Simulation summary

Calculations on the Sc-Ti-V-Ni compound Sc$_4$TiVNi$_6$ (C2/m) (at 10 GPa) with r2SCAN yield a lowest optical-branch frequency at the BZ center (negative for an imaginary mode) of 47.36 cm^-1. With AFQMC, we obtain for Rb$_2$SiGeH$_6$ (Pm) an atomization energy per atom of 2.629 eV atom⁻¹. With optB88-vdW, we obtain for Li$_2$TeBr$_6$ (P-31m) a bulk modulus B of 18 GPa. With OFR2, we obtain for the Co-Mn-Ni compound CoMn$_3$Ni$_4$ (P4/mmm) (ε = +2.4% along [110], all other strain components zero) (remark: not the ground state) a density of electronic states g(E) within roughly 0.2 eV on either side of the Fermi level of 1.163 states/eV per atom, an electron spin polarization in an energy window around E$_F$ of 20.03 % and a largest on-site spin moment of 2.117 Bohr magnetons. Calculations on MgHg$_5$Se$_4$Te$_2$ (P3m1) (-2% (0001) biaxial strain) with PBEsol yield an average volume per atom of 29.6 Å^3/atom. With PBE0, we obtain for magnesium cadmium sulfide (MgCd$_4$S$_5$) (R3m) (-2.4% (11-20) biaxial strain) a theoretical energy gap of 3.01 eV. Calculations on Cu2Ga2SeTe3 (C2) (-3.6% biaxial strain in the (001) plane, other dimensions held) with HSE06 yield a mean nearest-neighbour distance of 2.441 Å, a shortest bond length from Te to its first coordination sphere of 2.517 Å and a distance from tellurium to the furthest atom in its first coordination sphere of 2.596 Å. With MACE-MPA-0 (machine-learned potential), we obtain for half-Heusler ZrIrAs an average volume per atom of 19.3 Å^3/atom. With r2SCAN, we obtain for LaRu$_2$BGe$_2$ (P4/mmm) an enthalpy of formation of -0.60 eV atom⁻¹. Calculations on LuCuOTe (P4/nmm) with vdW-DF2 (remark: without LO-TO splitting) yield a highest-frequency Γ mode without LO–TO splitting of 482 cm^-1. Experiment gives SiO2 (P41212) a highest zone-centre phonon of 1196 cm⁻¹ (powder, infrared spectroscopy). Calculations on α-cristobalite silicon dioxide (P4$_1$2$_1$2) with PBEsol (remark: without LO-TO splitting) yield a highest-frequency Γ mode without LO–TO splitting of 1184 cm^-1. Calculations on K3SbS3 (R3m) with HLE17 (remark: doubtful) yield an electron effective mass of 1.93 m0.